Computed values

[r2SCAN+U] monoclinic CaV3O8 (No. 12): bulk modulus K = 70 GPa
[the RPA on formation and cohesion (on r2SCAN's orbitals)] trigonal V4Al2CN (No. 164): formation energy in the random phase approximation = -0.67 eV per atom
[HSE] cryolite-type sodium hexafluoroindate: calculated E_g (direct) = 7.64 eV
[r²SCAN] triclinic Ag2MgSiSe3S (No. 1): calculated E_g (direct) = 1.89 eV
[r²SCAN] (111) tetragonal LaPt2GaSi surface (No. 129): surface energy γ = 1.25 J m⁻²
[r²SCAN] orthorhombic Ca3Pt4Ge4 (No. 71): bulk modulus K = 113 GPa
[HSE] K3HSe2O8 (C2/c): calculated energy band gap = 5.92 eV
[GGA-PBEsol] (311) cubic Nb3Mn3C surface (No. 227): surface energy γ = 3.23 J m⁻²
[r2SCAN+rVV10] cubic sodium magnesium trifluoride: heat of formation = -3.49 eV per atom; vs observed: NaMgF3 (Pnma): formation enthalpy = -3.527 eV/atom (powder, 298 K, precipitation calorimetry)
[r2SCAN+rVV10] Sr2MgP2 (Cmc21), (011) surface (remark: may be polar): surface energy γ = 0.92 J m⁻²
[GGA-PBEsol] Y5Mg24 (I-43m), along: 1 0 0: peak tensile stress σ_max of the ideal crystal = 6.4 GPa, critical strain at the ideal tensile strength = 16 %
[r²SCAN] ZnGaAsS (R3m): G-modulus = 42 GPa, Young's modulus E = 106 GPa
[r²SCAN] tetragonal NdNiC (No. 131): heat of formation = -0.36 eV per atom
[r²SCAN] tetragonal Fe2Pt (No. 139): V/N = 13.4 Å³ per atom
[diffusion Monte Carlo on cohesion (with LDA's fixed nodes, against r2SCAN+rVV10)] orthorhombic BaAl4S7 (No. 31): change in cohesive energy on going from DFT to diffusion QMC = -0.17 eV per atom
[PBEsol+DMFT at 600 K] CaCu3Ge4O12 (Im-3): proportion of states on the magnetic ions at the poorer edge of the DMFT band gap, defined as 0 if the gap is absent or set by a broad band = 39 %
[a photovoltaic cell's simulation (drift-diffusion, with HSE06's gap and AMSET on r2SCAN's bands)] triclinic InSe3 (No. 1): monochromatic cell efficiency η at 638 nm = 32.9 %, J–V curve fill factor at a laser wavelength of 638 nm = 75 %, short-circuit current per unit incident power under 638 nm laser illumination = 480 mA/W, open-circuit voltage under 638 nm laser illumination = 0.92 V
[HSE] orthorhombic Sr2Fe2O5 (No. 69): site magnetic moment (max.) = 3.92 μB, saturation magnetisation μ_0M_s = 0.00 T, min(E_non-FM) − E_FM = -170 meV per magnetic atom; vs observed: Sr2Fe2O5 (Pnma): ordered moment = 4.5 μB (for Fe, 77 K)
[r2SCAN+rVV10] monoclinic Sc2PtSn (No. 11): V/N = 20.6 Å³ per atom
[a fit to the RPA's screening (on r2SCAN's bands)] Ca3SbP (Pm-3m): screening parameter μ = 1.12 Å⁻¹
[r²SCAN] tetragonal Ag2GaBS4 (No. 82): calculated E_g (direct) = 2.26 eV
[r2SCAN+rVV10] (011) orthorhombic RbNa2P surface (No. 59): surface energy γ = 0.30 J m⁻²
[GGA-PBEsol] orthorhombic Sc6Ni2Si (No. 71): total magnetic moment per atom = 0.00 μ_B/atom
[the RPA on formation and cohesion (on r2SCAN's orbitals)] trigonal Sr3ZnTa2O9 (strontium zinc tantalate) (No. 164): E_coh (RPA) = 6.03 eV per atom, formation energy in the random phase approximation = -3.098 eV per atom